DFT results

Bi2O2BrI, neutral Bi-on-I antisite in a sheet, 24-atom cell by LDA (remark: doubtful: the moment doesn't fit the electron count, so bands are partly filled on this k-mesh) => calculated largest gap near EF 0.610 eV, calculated occupied-unoccupied gap 0.000 eV
Al2 Fe3 Si3 (P-1) by DD-RSH-CAM => calculated largest gap near EF 0.844 eV, calculated occupied-unoccupied gap 0.844 eV; vs experimental value: band gap = 0.18 eV (polycrystal, Arrhenius plot of resistivity)
Sc6GaN7 (I4/mmm), Mg substituting for Sc (site 1 of 3), 16.7% Mg by HSE06 => calculated largest gap near EF 0.917 eV, calculated occupied-unoccupied gap 0.000 eV
orthorhombic SiAs2 (Pbam), Ga substituting for Si (site 1 of 2), 1 in 16 by r²SCAN+D4 => calculated largest gap near EF 0.869 eV, calculated occupied-unoccupied gap 0.000 eV
monoclinic aluminium niobate, manganese incorporated on the aluminum sublattice, on 1 of 6 sublattice sites by r2SCAN (remark: doubtful) => calculated largest gap near EF 1.472 eV
B5 N4 P1 (Imm2), neutral vacant boron site (next to 2 N and 2 P), 70-site supercell by HSE06 => calculated largest gap near EF 2.352 eV, calculated occupied-unoccupied gap 0.000 eV
Al1 Bi2 Fe1 O6 (R-3) by AM05+U (remark: not the ground state) => calculated largest gap near EF 1.851 eV, calculated occupied-unoccupied gap 1.851 eV
Ca1 Cd1 Cl2 H2 O2 (P3m1), neutral calcium on the cadmium site, 32-site supercell by HSE06 => calculated largest gap near EF 5.112 eV, calculated occupied-unoccupied gap 5.112 eV
Cd4 Hg3 Se1 Te6 (P1), neutral vacant tellurium site (site 1 of 6), 28-site supercell by HSE06 => calculated largest gap near EF 1.105 eV, calculated occupied-unoccupied gap 1.105 eV
Cs1 H1 Se1 (R3m), neutral vacant selenium site, 36-site supercell by RS-DDH => calculated largest gap near EF 4.625 eV, calculated occupied-unoccupied gap 4.625 eV
ceria (cerium dioxide) (Fm-3m), carbon incorporated on the oxygen sublattice, x_C = 2.5% by HSE06 (remark: doubtful) => calculated largest gap near EF 1.504 eV; vs experimental value: undoped CeO2 (Fm-3m): band gap = 3.19 eV
geikielite (magnesium metatitanate) (R-3), hafnium incorporated on the titanium sublattice, x_Hf = 7.14% by HISS => calculated largest gap near EF 6.219 eV, calculated occupied-unoccupied gap 6.219 eV; vs experimental value: undoped MgTiO3 (R-3): band gap = 3.7 eV (298 K)
CdCN2 (R-3m), Ga substituting for Cd, 12.5% Ga by HSE06 => calculated largest gap near EF 2.741 eV, calculated occupied-unoccupied gap 0.000 eV
Ge3 Mg2 O8 (P63mc), copper incorporated on the magnesium sublattice (4-fold site), on 1 of 4 sublattice sites by TASK => calculated largest gap near EF 3.219 eV, calculated occupied-unoccupied gap 0.000 eV
ordered Rb1.5K0.5ZnGe (Pm) by GW (G0W0 from r²SCAN) => calculated largest gap near EF 0.983 eV, calculated occupied-unoccupied gap 0.983 eV
Ge1 Si2 (P2/m) by r2SCAN => calculated largest gap near EF 0.732 eV, calculated occupied-unoccupied gap 0.732 eV
MgAl2O4 (magnesium aluminum oxide) (Cmcm), bismuth incorporated on the magnesium sublattice, on 1 of 10 sublattice sites by PBEsol => calculated largest gap near EF 4.079 eV, calculated occupied-unoccupied gap 0.000 eV
Ge1 I2 La2 (R-3m) by rev-vdW-DF2 => calculated largest gap near EF 0.362 eV, calculated occupied-unoccupied gap 0.362 eV
O6 Ru1 Sc1 Sr2 (R-3), neutral scandium on the strontium site, 30-site supercell by HSE06 (remark: not the ground state; doubtful) => calculated largest gap near EF 1.488 eV
Br1 Cl5 Cs2 Ge1 (I4mm), selenium incorporated on the bromine sublattice, on 1 of 4 sublattice sites by optB88-vdW => calculated largest gap near EF 0.905 eV, calculated occupied-unoccupied gap 0.000 eV
La2 O6 Ru1 Sr1 (R-3), neutral lithium interstitial defect, 30-site supercell by HSE06 => calculated largest gap near EF 1.697 eV, calculated occupied-unoccupied gap 1.697 eV, M_tot per cell 5 Bohr magnetons, maximum local spin moment 1.376 Bohr magnetons
Mg1 O3 V1 (Cmcm), phosphorus incorporated on the oxygen sublattice (2-fold site), on 1 of 18 sublattice sites by HSE06 => calculated largest gap near EF 2.907 eV, calculated occupied-unoccupied gap 2.907 eV, M_tot per cell 5 Bohr magnetons, maximum local spin moment 0.796 Bohr magnetons
ZnMoO4 (P2/c), Sb substituting for Mo, 1 in 4 by r²SCAN+D3(BJ) => calculated largest gap near EF 2.394 eV, calculated occupied-unoccupied gap 0.000 eV; vs experimental value: undoped ZnMoO4 (P2/c): band gap = 3.17 eV (powder, diffuse reflectance)
Cu2 S2 Se2 Si1 Zn1 (C2), chlorine incorporated on the sulfur sublattice, x_Cl = 25% by r²SCANh => calculated largest gap near EF 1.164 eV, calculated occupied-unoccupied gap 1.164 eV, M_tot per cell 1 Bohr magnetons, maximum local spin moment 0.267 Bohr magnetons
Cu1 K4 O2 Rb1 Se1 (P4/mmm), cesium incorporated on the rubidium sublattice, on 1 of 4 sublattice sites by PBEsol (remark: doubtful) => calculated largest gap near EF 1.118 eV
Ca2SnO4 (calcium orthostannate) (Pbam), titanium incorporated on the tin sublattice, on 1 of 4 sublattice sites by HSE12s => calculated largest gap near EF 4.843 eV, calculated occupied-unoccupied gap 4.843 eV; vs experimental value: undoped Ca2SnO4 (Pbam): band gap = 5.05 eV
SrAl2As2 (P63/mmc) by r²SCAN-L => calculated largest gap near EF 0.451 eV, calculated occupied-unoccupied gap 0.451 eV
Cl6 I1 Rb1 (C2/m), bromine incorporated on the chlorine sublattice (site 1 of 2), on 1 of 24 sublattice sites by HSE06 (remark: doubtful: the cells may differ in a second way, such as a distortion that only some of them made, so their differences needn't come from the stated change) => calculated largest gap near EF 2.547 eV, calculated occupied-unoccupied gap 2.547 eV
I1 K2 La1 O6 (Fm-3m), neutral vacant iodine site, 40-site supercell by RS-DDH => calculated largest gap near EF 1.843 eV, M_tot per cell 1 Bohr magnetons, maximum local spin moment 0.091 Bohr magnetons
orthorhombic zinc silicon nitride (Pna21), selenium incorporated on the silicon sublattice, on 1 of 8 sublattice sites by HSE06 => calculated largest gap near EF 2.678 eV, calculated occupied-unoccupied gap 2.678 eV
In6 N1 P5 (Pmm2), iron incorporated on the indium sublattice (site 4 of 4), on 1 of 12 sublattice sites by HSE06 => calculated largest gap near EF 0.278 eV, calculated occupied-unoccupied gap 0.278 eV, M_tot per cell 5 Bohr magnetons, maximum local spin moment 3.743 Bohr magnetons
wolframite nickel(II) tungstate by HSE06 (remark: not the ground state) => calculated largest gap near EF 3.641 eV, calculated occupied-unoccupied gap 3.641 eV, maximum local spin moment 1.757 Bohr magnetons; vs experimental value: band gap = 3.0 eV (monoclinic wolframite, powder, 300 K, optical absorption), ordered moment = 2.25 μB (for Ni, by neutron diffraction, on a single crystal)